First-principles data

PBE predicts that Cd2Co2N (Cmmm) (remark: not the ground state) has a calculated density of 8.469 g/cm³, a nearest-neighbor distance averaged over all atoms of 2.165 Å, a lattice parameter a of 5.391 Å, a b-axis lattice constant of 5.422 Å, a c-axis lattice parameter of 4.785 Å and an average of the 2 shortest interatomic distances from the Co site of 1.912 Å.
PBE gives CdMg3Se8Zn4 (Pm) a calculated density of 4.370 g/cm³, a nearest-neighbor distance averaged over all atoms of 2.522 Å, a lattice parameter a of 7.211 Å, a b-axis lattice constant of 4.161 Å, a c-axis lattice parameter of 13.66 Å and a lattice parameter β (conventional cell) of 90.18 °.
Experimentally, CaCu2Ge2 (I4/mmm) has a = 4.14, c = 10.23 Å. PBEsol gives CaCu2Ge2 (I4/mmm) a calculated density of 6.122 g/cm³, a nearest-neighbor distance averaged over all atoms of 2.565 Å, a lattice parameter a of 4.098 Å, a c-axis lattice parameter of 10.09 Å and an average of the 4 shortest interatomic distances from the Cu site of 2.419 Å.
PBE gives ordered ZnSe0.75S0.25 (Pm-3m) a calculated density of 5.888 g/cm³, a nearest-neighbor distance averaged over all atoms of 2.654 Å, a lattice parameter a of 5.309 Å and an average of the 6 shortest interatomic distances from the Zn site of 2.654 Å.
PBEsol gives CoRh (R-3m) a calculated density of 11.00 g/cm³, a nearest-neighbor distance averaged over all atoms of 2.567 Å, a lattice parameter a of 2.604 Å, a c-axis lattice parameter of 12.48 Å and an average of the 12 shortest interatomic distances from the Rh site of 2.585 Å.
PBEsol predicts that AuLiS (P6_3/mmc) (remark: doubtful) has a calculated density of 7.461 g/cm³.
Measurements on ScYO3 (perovskite, Pnma) find a density of 4.931 g/cm³ (from unit-cell volume). r2SCAN predicts that ScYO3 (Cm) has a calculated density of 4.455 g/cm³, a nearest-neighbor distance averaged over all atoms of 2.101 Å, a lattice parameter a of 12.42 Å, a b-axis lattice constant of 3.300 Å, a c-axis lattice parameter of 6.956 Å and a lattice parameter β (conventional cell) of 108.0 °.
PBE predicts that ordered ZnSe0.4Te0.6 (R3m) has a calculated density of 5.323 g/cm³, a nearest-neighbor distance averaged over all atoms of 2.566 Å, a lattice parameter a of 4.250 Å, a c-axis lattice parameter of 51.90 Å and an average of the 4 shortest interatomic distances from the Zn site of 2.602 Å.
PBE predicts that Ge2IrPt5Si (Pm) has a calculated density of 15.88 g/cm³, a nearest-neighbor distance averaged over all atoms of 2.449 Å, a b-axis lattice constant of 3.727 Å, a c-axis lattice parameter of 6.495 Å and an average of the 4 shortest interatomic distances from the Ir site of 2.467 Å.
PBEsol gives Mo2S9W (P-3m1) a calculated density of 3.695 g/cm³, a nearest-neighbor distance averaged over all atoms of 2.309 Å, a lattice parameter a of 6.543 Å, a c-axis lattice parameter of 8.052 Å and an average of the 2 shortest interatomic distances from the S site of 2.317 Å.
PBE+D3(BJ) gives LuLiH2F2 (R3m) a calculated density of 5.322 g/cm³, a nearest-neighbor distance averaged over all atoms of 2.155 Å, a lattice parameter a of 3.691 Å, a c-axis lattice parameter of 17.60 Å and an average of the 8 shortest interatomic distances from the Lu site of 2.170 Å.
PBEsol predicts that CCa3Te (Pm-3m) (ε_[001] = -2.25%, uniaxial) has a calculated density of 3.594 g/cm³, a nearest-neighbor distance averaged over all atoms of 2.660 Å, a minimum first-shell distance around Te of 3.474 Å, a d_max from Te to its first coordination shell of 3.519 Å and a ⟨ε⊥⟩ of 0.359 %.